compound & space group & case & experiment & theory & remark & calculated E$_{g}$ [eV] \\
\hline
Sc3InSe4 & P2/m & - & - & r2SCAN+rVV10 & - & 0.0 \\
Mn$_{2}$PtN & I$\bar{4}$m2, tetragonal & - & - & r2SCAN meta-GGA & - & 0.0 \\
SnOS & P$\bar{1}$, triclinic & - & - & r2SCAN+rVV10 & - & 1.5 \\
K8MnGa4Al3O16(OH)4 & P1 & - & - & HSE06 hybrid DFT & - & 1.8 \\
Hf2Ti6MnB18 & R-3m & - & - & r2SCAN meta-GGA & - & 0.0 \\
Pr2MgCrO6 & P-1 & - & - & HSE06 hybrid DFT & 4f levels left out & 2.5 \\
ReCoCu$_{2}$AuGe & P1, triclinic & - & - & r2SCAN meta-GGA & - & 0.0 \\
Co2Ni2PdAs & Cmcm & - & - & r2SCAN meta-GGA & - & 0.0 \\
Cu$_{2}$Ge$_{3}$O$_{8}$ & C2/m, monoclinic & - & - & HSE06 hybrid DFT & - & 3.7 \\
BaSnRuO5 & R3m & - & - & HSE06 hybrid DFT & - & 1.2 \\
PtGeO$_{3}$ & Pm, monoclinic & - & - & r2SCAN meta-GGA & - & 0.0 \\
MgB12H9 & C2 & - & - & r2SCAN meta-GGA & - & 3.6 \\
CaSc$_{2}$Si$_{2}$ & P2$_{1}$/c, monoclinic & - & - & r2SCAN meta-GGA & - & 0.0 \\
petzite (Ag3AuTe2) & - & start: r²SCAN & band gap 0.58 eV (cubic petzite, powder, 300 K, UV-Vis-NIR diffuse reflectance) & GW (G0W0 from r2SCAN) & - & 0.7 \\
Li2CoO2 & P-3m1 & - & - & HSE06 hybrid DFT & - & 4.2 \\
RhAs$_{4}$ & C2/c, monoclinic & - & - & r2SCAN+rVV10 & - & 0.0 \\
Pa2GeS & R-3m & - & - & r2SCAN meta-GGA & - & 0.0 \\
CoSc$_{2}$VN$_{4}$ & P$\bar{1}$, triclinic & - & - & r2SCAN meta-GGA & - & 0.6 \\
BaZrSe$_{3}$ & Pnma, orthorhombic & - & - & an optimally tuned hybrid with spin-orbit coupling & - & 1.2 \\
NbRu$_{3}$SnSb$_{3}$ & R3, rhombohedral & - & - & HSE06 hybrid DFT & - & 0.0 \\
alpha-SnSe & Pnma & - & band gap 0.9 eV (orthorhombic GeS type) & G0W0 with spin-orbit coupling & - & 1.0 \\
GaRuO4 & P-421m & - & - & HSE06 hybrid DFT & - & 1.4 \\
CaCoGe & P4/nmm & - & - & r2SCAN meta-GGA & - & 0.0 \\
YCuSe$_{2}$ & P3m1, trigonal & - & - & r2SCAN+rVV10 & - & 1.3 \\
In$_{3}$GaO$_{6}$ & Ia$\bar{3}$, cubic & - & - & HSE06 hybrid DFT & - & 2.8 \\
Zr$_{2}$IrSn & Pmn2$_{1}$, orthorhombic & - & - & r2SCAN meta-GGA & - & 0.0 \\
CuInSnGeAs$_{4}$ & Pc, monoclinic & - & - & HSE06 with spin-orbit coupling & - & 0.2 \\
Cd$_{3}$IrO$_{6}$ & Ia$\bar{3}$, cubic & - & - & HSE06 hybrid DFT & - & 1.6 \\
LaZr$_{3}$N$_{5}$ & P$\bar{6}$m2, hexagonal & - & - & r2SCAN meta-GGA & - & 0.6 \\
Sn$_{2}$GeO$_{6}$ & P4$_{2}$22, tetragonal & - & - & r2SCAN+rVV10 & - & 1.5 \\
WMo$_{2}$Ni$_{3}$Si$_{3}$ & Pnma, orthorhombic & - & - & r2SCAN meta-GGA & - & 0.0 \\
AuZn$_{2}$Bi & P6$_{3}$/mmc, hexagonal & - & - & r2SCAN+rVV10 & - & 0.0 \\